DFT results

Task: estimate the HSE06, on the structure from r2SCAN, of the electrons alone, at long wavelengths result for monoclinic K2Ti2O5 [C2/m, No. 12].
Answer: HSE06-calculated refractive-index anisotropy Δn 0.081 and n (HSE06) 1.777

Q: What does r2SCAN give for monoclinic AgIr3O8 [C2/m, No. 12]?
A: The K_0 is 234 GPa.

Q: What does HSE06 with spin-orbit coupling where it matters, over all directions give for cubic PtGeS [P2_13, No. 198]?
A: The conduction-band effective mass is 1.94 m_0.

Q: What does r2SCAN+rVV10 give for triclinic GaSO3Cl2F [P-1, No. 2]?
A: The calculated density is 2.66 g/cm^3, the signed distance to the hull of all other phases (positive above) is 38 meV per atom and the energy of cohesion is 3.78 eV per atom.

Q: What does r2SCAN give for wolframite InTaO4?
A: The cell volume per atom is 12 A^3/atom.
Experiment gives it a volume of 11.98 Å³/atom (diffraction).

Task: estimate the r2SCAN+rVV10 result for monoclinic Cu3ZrTeI5 [Cm, No. 8].
Answer: cell volume per atom 31 A^3/atom

Q: What does a thermal average over PBEsol's bands (fitted to HSE06's) give for BeSi5C4N2 [P-4m2] (carriers: electrons)?
A: The electron conductivity mass m*_c from the HSE06 band structure is 0.335 m_0.

Q: What does Meep, on r2SCAN give for trigonal ordered Hf0.25Ti0.75P [P3m1, No. 156]?
A: The wire grid polarizer contrast ratio at 365 nm is 29.6 dB and the wire-grid polarizer transmittance at 365 nm is 65 %.

Q: What does r2SCAN+rVV10 give for monoclinic PbAs2Te4 [C2/c, No. 15]?
A: The G is 17 GPa and the Young's modulus is 41 GPa.

Q: What does r2SCAN+U give for rhombohedral LiNi6O7 [R-3, No. 148]?
A: The enthalpy of formation is -1.3 eV per atom.

Task: estimate the r2SCAN result for rhombohedral NaTi2SbO6 [R3, No. 146].
Answer: enthalpy of formation -2.6 eV per atom

Q: What does LDA give for Nb12SnGe3 [Fm-3]?
A: The K_0 is 192 GPa.

Task: estimate the DD-r2SCANH with spin-orbit coupling result for spinel ZnCo2O4.
Answer: calculated bandgap energy 3.9 eV
When ZnCo2O4 (Fd-3m) is measured, the band gap is 1.3 eV (film, x-ray photoemission and absorption with optical spectroscopy).

Task: estimate the HSE06 result for monoclinic ordered Ga0.2Al0.8P [Cm, No. 8].
Answer: cell volume per atom 21 A^3/atom

Q: What does r2SCAN+U give for monoclinic YTiO3 [Cc, No. 9]?
A: The K_0 is 144 GPa.
As measured, YTiO3 (orthorhombic perovskite (GdFeO3 type), Pnma) has a bulk modulus of 163 GPa (295 K, synchrotron powder XRD in diamond-anvil cell).

Task: estimate the PBEsol result for NiGe2SiO7 [P1].
Answer: enthalpy of formation -1.8 eV per atom

Q: What does Boltzmann equation in r2SCAN+U give for orthorhombic MgV2O5 [Cmcm, No. 63] (temperature: 300) (remark: without scattering by spins)?
A: The directionally averaged κ_L at 300 K (BTE, r2SCAN+U) is 6.82 W m⁻¹ K⁻¹, the lattice thermal conductivity along the least conductive direction at 300 K (r2SCAN+U) is 4.94 W m⁻¹ K⁻¹ and the ratio of the largest to the smallest principal lattice thermal conductivity at 300 K in r2SCAN with a Hubbard U correction is 1.6.

Q: What does PBEsol give for Y4BS3 [Cmmm]?
A: The total magnetic moment per atom is 0.0 Bohr magnetons per atom.

Q: What does r2SCAN give for orthorhombic GdFeNi4 [Pmma, No. 51]?
A: The G is 71 GPa and the Young's modulus is 183 GPa.

Task: estimate the r2SCAN result for the hexagonal SrNi2Ge(10-13) surface [P6_3/mmc, No. 194] (no spin).
Answer: WF 3.4 eV

Q: What does r2SCAN give for rhombohedral Ca2Zr7O16 [R-3, No. 148]?
A: The calculated density is 5.22 g/cm^3, the signed distance to the hull of all other phases (positive above) is -4 meV per atom and the energy of cohesion is 7.26 eV per atom.

Q: What does r2SCAN give for BaFe2Se3 [Pmc21]?
A: The total magnetic moment per atom is 0.0 Bohr magnetons per atom.

Task: estimate the r2SCAN+U result for rhombohedral NiFe2PdO6 [R3, No. 146].
Answer: K_0 210 GPa

Q: What does r2SCAN give for W2ReC3 [P-62c]?
A: The calculated density is 15.94 g/cm^3, the signed distance to the hull of all other phases (positive above) is 41 meV per atom, the energy of cohesion is 7.82 eV per atom and the DOS(E_F) is 0.23 per eV per atom.

Task: estimate the HSE06 result for orthorhombic AlSbAs2 [Pnma, No. 62].
Answer: calculated smallest direct gap 1.19 eV

Task: estimate the r2SCAN result for Be8Al2SiO11(BO3)F [R3m].
Answer: calculated bandgap energy 4.7 eV

Q: What does r2SCAN+rVV10 give for monoclinic AgP2 [P2_1/c, No. 14]?
A: The G is 30 GPa and the Young's modulus is 79 GPa.

Q: What does r2SCAN+rVV10 give for tetragonal Li2Ti6Zn [I4/mmm, No. 139]?
A: The calculated density is 3.95 g/cm^3, the signed distance to the hull of all other phases (positive above) is 142 meV per atom, the energy of cohesion is 3.73 eV per atom and the DOS(E_F) is 0.73 per eV per atom.

Q: What does r2SCAN give for Ca2Mg2Zn15 [R-3m] (spin-orbit: if heavy)?
A: The ρ_ph(300 K) along the best-conducting direction (r2SCAN, SOC-corrected where applicable) is 16.37 μΩ·cm, the resistivity anisotropy ρ_max/ρ_min (r2SCAN, with any spin-orbit correction) is 1.14, the Ziman resistivity ρ_e-ph at T = 77 K (r²SCAN plus SOC correction, if any) is 3.01 μΩ·cm, the temperature coefficient of the phonon-limited resistivity at 300 K (r2SCAN, with any spin-orbit correction) is 0.355 % per K, the r2SCAN Drude scattering time τ of electrons at 300 K, including any SOC correction is 10.3 fs and the plasma frequency ω_p (r²SCAN, with any spin-orbit correction) is 5.27 eV.

Task: estimate the r2SCAN result for rhombohedral PtBe4Al [R-3m, No. 166].
Answer: cell volume per atom 10 A^3/atom

Q: What does r2SCAN give for rhombohedral Cs2NaCoPd3Te6 [R-3m, No. 166]?
A: The enthalpy of formation is -0.7 eV per atom.

Task: estimate the r2SCAN result for orthorhombic SiS2 [Pna2_1, No. 33].
Answer: enthalpy of formation -0.7 eV per atom
Experimentally, SiS2 (Ibam) has a formation enthalpy of -250 kJ/mol (298 K, thermochemical tables).